Simulation summary

Q: What does DFT-PBEsol give for monoclinic CaTlAlN2 (Cm, no. 8)?
A: The volume is 14.4 Å³/atom.

Task: estimate the PET-OMAD-S+D3(BJ) (machine-learned potential) result for 2H-stannic sulfide (-0.8% isotropic strain within the (0001) plane).
Answer: volume 20.9 Å³/atom

Task: estimate the r²SCAN+SOC result for δ-tantalum(III) nitride (Fm-3m, no. 225).
Answer: volume 10.6 Å³/atom
In the lab, TaN (P6/mmm) shows a volume of 11.31 Å³/atom (diffraction).

Q: What does DFT-PBE give for tetragonal Ni4MnAg3 (I4/mmm, no. 139)?
A: The volume is 13.8 Å³/atom.

Q: What does PBE+D3(BJ) give for orthorhombic NbWMo2Se8 (Pmm2, no. 25) (+1.5% isotropic strain within the (010) plane)?
A: The volume is 20.4 Å³/atom.

Q: What does MACE-MPA-0 (machine-learned potential) give for trigonal GeNbCSn (P3m1, no. 156)?
A: The volume is 18.7 Å³/atom.

Q: What does DFT-PBEsol give for TiVSi4 (Amm2)?
A: The volume is 13.3 Å³/atom.

Q: What does PET-MAD-S 1.6 (machine-learned potential) give for monoclinic TiGe2O6 (C2, no. 5) (+1.5% strain applied along the [001] axis)?
A: The volume is 15.3 Å³/atom.